Task: estimate the PBEsol result for CoPd5 (space group #155) (pressure: 12 GPa).
Answer: volume 13.4 Å³ per atom

Q: What does LDA give for Cr2BiTe6 (space group P-31m)?
A: The volume is 26.4 Å³ per atom.

Task: estimate the PBEsol result for KNaSr2Cl6 (space group #146) (+2.25% uniaxial deformation along [11-20]).
Answer: volume 30.6 Å³ per atom

Q: What does HSE06 give for hexagonal close-packed Ru (-1.6% isotropic strain within the (0001) plane)?
A: The volume is 12.9 Å³ per atom.
In the lab, unstrained Ru (P63/mmc) shows a volume of 13.57 Å³/atom (diffraction).

Q: What does HSE06+D3 give for C7H4Cl2O (space group #4) (-1.5% isotropic strain within the (001) plane)?
A: The volume is 12.7 Å³ per atom.
As measured, unstrained C7H4Cl2O (P21) has a volume of 12.56 Å³/atom (120 K, diffraction).

Q: What does PET-OMAD-S+D3(BJ) (machine-learned potential) give for C12H12N2Te2 (space group #2) (pressure: 2 GPa)?
A: The volume is 9.5 Å³ per atom.
In experiments on C12H12N2Te2 (P-1) at ambient pressure, the volume is 11.63 Å³/atom (93 K, diffraction).

Task: estimate the PET-MAD-S 1.6+D3(BJ) (machine-learned potential) result for CaCdOS (space group P63mc) (+1.5% uniaxial strain along [0001]).
Answer: volume 19.3 Å³ per atom

Task: estimate the PBEsol result for Sr2SiTeSe3 (space group #11).
Answer: volume 28.3 Å³ per atom